Simulation summary

| Crystal | Symmetry | Case | expt. | Theory | Remark | Highest zone-center phonon frequency [cm-1] |
|---|---|---|---|---|---|---|
| WTa2SiC4 | P3m1, no. 156 | -0.8% biaxial strain in the (0001) plane | - | MACE-MPA-0 (machine-learned potential) | without LO-TO splitting | 597 |
| delafossite CuLaO2 | - | -2.4% biaxial strain in the (0001) plane | unstrained CuLaO2 (3-layer polytype, R-3m): highest zone-centre phonon = 652 cm⁻¹ (powder, Raman) | PET-OMAD-S (machine-learned potential) | without LO-TO splitting | 644 |
| CaGe | Cmcm, no. 63 | - | - | r²SCAN | without LO-TO splitting | 225 |
| BaCaFe | P21/m | - | - | PET-OMat-S (machine-learned potential) | without LO-TO splitting | 175 |